Computed values

r2SCAN run on Nb6SnPb [Pm-3, No. 200] (remark: doubtful) finished: density of states within about 0.4 eV of the Fermi level = 0.981 states/eV per atom
PBE+D3 run on cubic BAs, ε_biax = +1.2% in the (001) plane finished: electron effective mass = 0.30 m_e
PBEsol run on GaAl2N3 [I4/mmm, No. 139] finished: hole mass (harmonic mean over directions) = 0.731 m_e, shear modulus (Hill average) = 195.6 GPa, Young's modulus (Hill average) = 466.7 GPa, elastic constant C11 = 569.5 GPa, elastic constant C12 = 21.11 GPa
PBE0@PBE run on YSeF [R-3m, No. 166] finished: calculated band gap = 4.52 eV
WC run on hexagonal NbB2, +1% strain applied along the [0001] axis finished: volume = 9.2 Å³/atom
PET-OMAD-S (machine-learned potential) run on NiAs-type PtSn [P63/mmc], at 4 GPa (remark: without LO-TO splitting) finished: highest zone-center phonon = 199 cm-1
PET-MAD-S 1.6 (machine-learned potential) run on zinc-blende InP [F-43m], +0.75% uniaxial strain along [001] finished: energy relative to the unstrained cell = 0.276 meV/atom, uniaxial stress, positive in tension = 0.425 GPa
PBEsol run on hcp Re [P63/mmc, No. 194] finished: volume = 14.6 Å³/atom [lab value: volume 14.71 Å³/atom (diffraction)]